DFT results

Crystal  Symmetry  Case  Functional  Result  experiment
monoclinic TiSn2S5Se  Cm  -  PET-OMat-S+D3(BJ) (machine-learned potential)  mean atomic volume 21.7 A^3/atom  -
monoclinic C14H8Se2  P21/c  -  rVV10  mean atomic volume 11.5 A^3/atom  volume 12.07 Å³/atom (298 K, diffraction)
trigonal MnFe2Co4Pt2  P3m1  -  GGA-PBEsol  mean atomic volume 12.1 A^3/atom  -
CuAl2-type FeGe2  -  uniaxially strained by +0.75% along [001]  r2SCAN-L  total magnetic moment per atom 0.44 Bohr magnetons per atom  -
monoclinic Hg2Zn4SSe5  Cm  -  HSE  crystal density 6.144 g/cm³; mean nearest-neighbour (NN) spacing 2.463 Å; a 13.62 Å; lattice parameter b 4.101 Å; c-axis lattice parameter 11.68 Å; conventional unit-cell parameter β 115.4 °  -
Hg3S2Se  P63mc  -  Stillinger-Weber (force field)  mean atomic volume 26.1 A^3/atom  -
Fe3Ni5  P4/mmm  -  EAM (force field)  bulk modulus 150 GPa  -
monoclinic BiSeI  P21/m  -  LDA  calculated band gap Eg 1.12 eV  BiSeI (Pnma): optical gap 1.32 eV (light polarised E perpendicular to c)